Computed values

HfZr5N6 (P2/m) by PBEsol -> wavenumber of the lowest-lying optical phonon at the Brillouin zone centre (negative if imaginary) 125.1 cm-1
AsTe (Fm-3m), (001)-plane biaxial strain: +0.5% by rev-vdW-DF2 -> wavenumber of the lowest-lying optical phonon at the Brillouin zone centre (negative if imaginary) 129.4 cm-1
Au2S (Pn-3m) by WC (remark: without LO-TO splitting) -> highest Γ-point phonon frequency 418 cm-1
hafnium nitride iodide, 2D form, -2% in-plane biaxial strain by PET-OMat-S+D3(BJ) (machine-learned potential) -> wavenumber of the lowest-lying optical phonon at the Brillouin zone centre (negative if imaginary) 61.03 cm-1
SrPd2As2 (P4/nmm) by PBEsol -> mass density 7.688 g/cm3, average nearest-neighbour interatomic distance 2.674 Å, lattice parameter a 4.389 Å, cell parameter along the c axis 10.10 Å, mean radius of the first coordination shell around the palladium site 2.536 Å
PbCdS2 (Pmn21) by rSCAN (remark: doubtful: it includes the strain energy of another functional's geometry) -> E_f -0.66 eV atom⁻¹
ordered Mg0.25Zn0.75O (I-42m), (001)-plane biaxial strain: -1.5% by rigid-ion Morse (force field) -> volume per atom 11.7 Å3/atom
SnHf3C2Ge2 (P3m1) by PBE -> volume per atom 20.3 Å3/atom
Ni2TlF6 (P4_2/mnm) by PBE+U -> volume per atom 13.8 Å3/atom
rhombohedral lanthanum aluminate (R-3c) by GW (G₀W₀@PBE) -> calculated E_gap 5.83 eV; vs lab value: band gap 5.6 eV (perovskite)
Cs2Ni2Cl3I3 (Cm) by HSE06 -> largest single-site spin moment (m_max) 1.599 Bohr magnetons
In5Cl9 (R-3c), -1.2% biaxial strain in the (0001) plane by PBEsol -> lattice parameter a 12.09 Å, cell parameter along the c axis 17.54 Å, mass density 4.007 g/cm3, average nearest-neighbour interatomic distance 2.653 Å, minimum first-shell distance around Cl 2.422 Å, longest Cl bond length in the first coordination shell 2.639 Å; vs lab value: unstrained In5Cl9 (R-3c): a = 12.343, c = 17.831 Å (diffraction)
MnCoPtNi5 (Pmmm), -0.5% biaxial strain in the (001) plane by PBE -> volume per atom 11.8 Å3/atom
Zr2SSe3, sheet by r2SCAN -> VBM depth below vacuum 6.74 eV
TiVFe2 (P4/mmm), +3.6% uniaxial strain along [001] by PBEsol -> lattice parameter a 2.832 Å, cell parameter along the c axis 5.998 Å, mass density 7.268 g/cm3, average nearest-neighbour interatomic distance 2.478 Å, minimum first-shell distance around Ti 2.550 Å, longest Ti bond length in the first coordination shell 2.550 Å
ordered In0.5Al0.5P (F-43m) by PBE+D3 -> calculated E_gap 1.29 eV; vs lab value: In0.5Al0.5P (alloy, F-43m): smallest direct gap 2.69 eV (film, 5 K)
GeSi7 (P-43m) by PBE -> volume per atom 20.9 Å3/atom
MnPtTe2 (Pmma), -1% [100] uniaxial strain by vdW-DF-cx -> density of states within about 0.2 eV of the Fermi energy 0.699 states/eV per atom, spin polarisation near the Fermi level -14.72 %, largest single-site spin moment (m_max) 3.113 Bohr magnetons
In2AlN3 (Cmc2_1) by RPBE -> calculated lowest direct band-gap energy E_dir 0.908 eV
MgCuO2 (R-3m) by PET-OMat-S (machine-learned potential) -> volume per atom 9.7 Å3/atom
RuNbS4 (P-6m2) by SCAN -> calculated E_gap 0.00 eV
SnGe (F-43m), at 3 GPa by PET-OMat-S (machine-learned potential) -> volume per atom 28.3 Å3/atom
Mn2CoNi (Pmmm), (010)-plane biaxial strain: +1.2% by PBE (remark: doubtful: the average over energy may be far from the value at the Fermi level itself, and can even change the other way) -> density of states within about 0.4 eV of the Fermi energy 1.276 states/eV per atom, spin polarisation near the Fermi level -7.86 %
HgIn2As2Br2 (C2), shear strain of +1.12% between the [001] and [010] directions by PBE -> strain energy 0.107 meV per atom, shear stress 0.088 GPa